Computed values

crystal; space group; case; method; remark; result; experiment
CoPd4In3; P2/m; (001) plane strained biaxially by +1.6%; r²SCAN; -; net spin moment 0.00 Bohr magnetons per atom; -
Cs2NaFeClF5; I4mm; -; DD-r²SCANH; -; net spin moment 0.50 Bohr magnetons per atom; -
BeMg2SSe2; Imm2; -; r²SCAN; -; ΔHf -1.29 eV atom⁻¹; -
Sc5Fe4Cu; P4/mmm; -; PBEsol+DMFT; -; calculated E_gap 0.00 eV; -
Ag3TlGa2Se6; C2/m; -; PET-OMAD-S (machine-learned potential); -; ΔHf -0.24 eV atom⁻¹; -
RuFe2ZnC; P4/mmm; +3.6% [001] uniaxial strain, lateral dimensions fixed; WC; -; net spin moment 0.79 Bohr magnetons per atom; -
NbMo3Co3; P-6m2; -2.25% uniaxial strain along [11-20], other dimensions held; r²SCAN; -; "mean nearest-neighbour (NN) spacing 2.437 Å; minimum distance from Nb to its nearest neighbors 2.710 Å; longest Nb bond length in the first coordination shell 2.992 Å"; -
CuNCO; Cmcm; at 8 GPa; rev-vdW-DF2; -; bulk modulus B 85 GPa; -
Bi4S2TeSeCl4; Cm; -; M06-SX; -; calculated E_gap 2.00 eV; -
PtPd15; P-6m2; cell parameters taken from PtAu15; DFT-LDA; -; DOS within ~0.4 eV of EF 2.224 states/eV per atom; -
Ti5Ta; P-62m; -1.2% uniaxial strain along [0001]; r²SCAN+SOC; -; "DOS within ~0.2 eV of EF 1.330 states/eV per atom; strain-induced change in total energy 1.265 meV atom⁻¹; σ (uniaxial, tension positive) -2.146 GPa"; -
Li4Zn3; R-3m; C2/m starting geometry; GGA-PBEsol; -; mean atomic volume 14.3 Å³ per atom; -
RbCrTe2O8; P-3; -; GGA-PBEsol; -; mean atomic volume 16.8 Å³ per atom; -
Mg2LaSi2; P4/mmm; -; GGA-PBEsol; -; DOS within ~0.2 eV of EF 0.335 states/eV per atom; -
AgCu3Zn4; P4/mmm; -; PET-OMat-S (machine-learned potential); -; ΔHf -0.06 eV atom⁻¹; -
FeCoSe; P-3m1; -; DFT-LDA; -; mean atomic volume 14.3 Å³ per atom; -
In3B4N4P3; R3m; -; vdW-DF-cx; -; calculated E_gap 0.00 eV; -
LaPtPO; P4/nmm; cell parameters taken from LaPtAsO; TM; -; calculated E_gap 0.00 eV; -
AgRu; P4/mmm; -; GGA-PBEsol; -; "unit-cell edge length a 2.618 Å; c lattice constant 4.359 Å; ρ 11.61 g/cc; mean nearest-neighbour (NN) spacing 2.618 Å; shortest Ru–X distance (X any atom) 2.618 Å"; -
ordered Al0.5Ga0.5N; P3m1; uniaxial strain ε = +1.2% along [11-20]; SCAN0; -; calculated lowest direct band-gap energy E_dir 4.698 eV; -
UMn2; Fd-3m; -; GGA-PBEsol; doubtful; mean atomic volume 13.8 Å³ per atom; volume 15.28 Å³/atom (diffraction)
B4NP2As; P3m1; at 5 GPa; r²SCAN; -; volume change -2.635 %; -
GaPbBi2; Fm-3m; cell parameters taken from GaSnBi2; r²SCAN; -; calculated E_gap 0.00 eV; -
stannite Cu2HgGeS4; -; (100) plane strained biaxially by -2%; HSE; -; "c lattice constant 10.39 Å; ρ 5.526 g/cc; mean nearest-neighbour (NN) spacing 2.293 Å; minimum distance from Hg to its nearest neighbors 2.555 Å; longest Hg bond length in the first coordination shell 2.555 Å; (100) out-of-plane strain 2.443 %"; "unstrained Cu2HgGeS4 (stannite, I-42m): a = 5.49, c = 10.55 Å (300 K); unstrained Cu2HgGeS4 (tetragonal, low-temperature modification, I-42m): density 5.5339 g/cm³ (X-ray density)"
TiV3In2B2; P3m1; -; SevenNet-0 (machine-learned potential); -; min. optical phonon freq. at Γ (imag. as negative) 55.02 cm⁻¹; -
HfZrSnSe6; P3m1; at 1 GPa; GGA-PBEsol; -; DOS within ~0.2 eV of EF 0.404 states/eV per atom; -
Ni2Cu7; Immm; -; GGA-PBEsol; -; mean atomic volume 11.1 Å³ per atom; -
SrSnO3; Imma; (100) plane strained biaxially by -2%; r²SCAN; -; "threshold energy for strong absorption (10 per micrometer) 4.373 eV; R(589 nm) 10.98 %; real part of the complex refractive index at 589 nm 1.992; k (589 nm) 0.000; real part of the complex refractive index at 193 nm 2.274; k (193 nm) 0.291"; -
RbPbCl3; R-3; -; HSE; -; mean atomic volume 37.2 Å³ per atom; -
Ca3Ga4Al2; C2/m; -; MS-PBEl; -; mean atomic volume 22.9 Å³ per atom; -
Ba3Lu2O6; I4/mmm; -; MACE-MPA-0 (machine-learned potential); without LO-TO splitting; highest phonon wavenumber at q = 0 (without LO–TO splitting) 537 cm⁻¹; -
Tl2Ni3Se4; Fmmm; [010]–[100] shear strain: +3.6%; HSE; -; "calculated lowest direct band-gap energy E_dir 1.077 eV; strain-induced change in total energy 0.922 meV atom⁻¹; tangential stress 0.369 GPa"; -